DFT results

GGA-PBEsol gives MnHg2Sn2 (No. 69) a mean density of states in a window of roughly ±0.2 eV centred on E_F of 0.366 states/eV per atom, a spin polarisation of the electronic states near the Fermi level of 51.18 % and a largest on-site spin moment of 1.061 μB.
PBE+rVV10L+U gives BiTiO3 (Pm-3m) (at 2 GPa) a mean density of states in a window of roughly ±0.2 eV centred on E_F of 0.453 states/eV per atom.
GGA-PBEsol gives hexagonal antiperovskite NaBa3N (+4.5% shear strain between [0001] and [1-100]) a mean density of states in a window of roughly ±0.2 eV centred on E_F of 0.773 states/eV per atom, an elastic strain energy of 0.277 meV atom⁻¹ and a τ_shear of 0.053 GPa.
GGA-PBEsol gives Nb3Al (Pm-3n) (on the lattice of Nb3Pb) (remark: doubtful: the average over energy may be far from the value at the Fermi level itself, and can even change the other way) a mean density of states in a window of roughly ±0.2 eV centred on E_F of 1.734 states/eV per atom.
GGA-PBEsol gives LiPbAlP2 (Pmmm) a mean density of states in a window of roughly ±0.2 eV centred on E_F of 0.404 states/eV per atom.
GGA-PBEsol gives MgCu3O4 (P-43m) (at 4 GPa) a mean density of states in a window of roughly ±0.2 eV centred on E_F of 1.103 states/eV per atom and a largest on-site spin moment of 0.000 μB.
r²SCAN gives a two-dimensional (2D) nanosheet of Ge2PbC3 (+4.8% biaxial strain in its plane) a mean density of states in a window of roughly ±0.2 eV centred on E_F of 0.143 states/eV per atom.
GGA-PBEsol gives V4Zn5 (No. 139) (+1.6% biaxial strain in the (001) plane) a mean density of states in a window of roughly ±0.2 eV centred on E_F of 0.645 states/eV per atom, an elastic strain energy of 1.847 meV atom⁻¹ and a mean in-plane stress σ_∥ (positive = tensile) of 2.039 GPa.
r²SCAN gives Hf4N3 (No. 139) (+1% biaxial strain in the (001) plane, other dimensions held) a mean density of states in a window of roughly ±0.2 eV centred on E_F of 0.437 states/eV per atom, an elastic strain energy of 4.683 meV atom⁻¹ and a mean in-plane stress σ_∥ (positive = tensile) of 5.458 GPa.
GGA-PBE gives FeB (iron monoboride) (No. 62) a mean density of states in a window of roughly ±0.2 eV centred on E_F of 0.750 states/eV per atom, a spin polarisation of the electronic states near the Fermi level of -66.03 % and a largest on-site spin moment of 1.276 μB. In the lab, FeB (Pnma) shows an ordered moment of 1.1 μB (for Fe, 4 K, magnetisation).
GGA-PBE predicts that Co3NiSi4 (No. 146) (at 6 GPa) has a mean density of states in a window of roughly ±0.2 eV centred on E_F of 0.381 states/eV per atom.
GGA-PBEsol predicts that In (Fm-3m) has a mean density of states in a window of roughly ±0.2 eV centred on E_F of 0.470 states/eV per atom, a c11 of 44.19 GPa, a c12 of 44.51 GPa and a c44 of 10.51 GPa.
revPBE gives a two-dimensional (2D) nanosheet of NbSe2 (niobium diselenide) a mean density of states in a window of roughly ±0.2 eV centred on E_F of 0.922 states/eV per atom.
r²SCAN predicts that β′-TaRu (started as P4/mmm) has a mean density of states in a window of roughly ±0.2 eV centred on E_F of 0.922 states/eV per atom and a mean magnitude of the group velocity on the Fermi surface of 5.111 10⁵ m/s.
WC predicts that ThHg2 (No. 194) (-3.6% biaxial strain in the (10-10) plane) has a mean density of states in a window of roughly ±0.2 eV centred on E_F of 0.606 states/eV per atom.
PBE+SOC gives TaNb2W4Al (No. 123) (+3.6% biaxial strain in the (110) plane) a mean density of states in a window of roughly ±0.2 eV centred on E_F of 0.833 states/eV per atom.
r²SCAN gives HfTa2Nb2C5 (Cm) (-0.8% biaxial strain in the (001) plane) a mean density of states in a window of roughly ±0.2 eV centred on E_F of 0.291 states/eV per atom.
LAK predicts that Ti2CO (No. 166) (+2% biaxial strain in the (11-20) plane, other dimensions held) has a mean density of states in a window of roughly ±0.2 eV centred on E_F of 0.414 states/eV per atom.
r²SCAN predicts that SrPt5 (P6/mmm) has a mean density of states in a window of roughly ±0.2 eV centred on E_F of 0.536 states/eV per atom.
WC gives MnFePd3Ni3 (No. 10) a mean density of states in a window of roughly ±0.2 eV centred on E_F of 0.692 states/eV per atom, a spin polarisation of the electronic states near the Fermi level of -42.67 % and a largest on-site spin moment of 3.458 μB.
GGA-PBEsol predicts that fcc scandium has a mean density of states in a window of roughly ±0.2 eV centred on E_F of 1.843 states/eV per atom, a mean magnitude of the group velocity on the Fermi surface of 2.772 10⁵ m/s, a Voigt–Reuss–Hill shear modulus of 25.05 GPa, a Hill-averaged Young's modulus of 65.10 GPa, a c11 of 74.09 GPa and a c12 of 44.11 GPa. In experiments on Sc (α, P63/mmc), the shear modulus is 29.7 GPa. In experiments on Sc (α, hcp, P63/mmc), the Young's modulus is 75.2 GPa (300 K).
revPBE predicts that HgY (No. 221) has a mean density of states in a window of roughly ±0.2 eV centred on E_F of 1.045 states/eV per atom and a mean magnitude of the group velocity on the Fermi surface of 3.608 10⁵ m/s.
LAK gives TiWVC2 (No. 160) (+3.6% biaxial strain in the (0001) plane) a mean density of states in a window of roughly ±0.2 eV centred on E_F of 0.362 states/eV per atom.
GGA-PBE gives Cr3Fe3Sn2 (No. 187) a mean density of states in a window of roughly ±0.2 eV centred on E_F of 0.695 states/eV per atom, a spin polarisation of the electronic states near the Fermi level of 21.77 % and a largest on-site spin moment of 2.217 μB.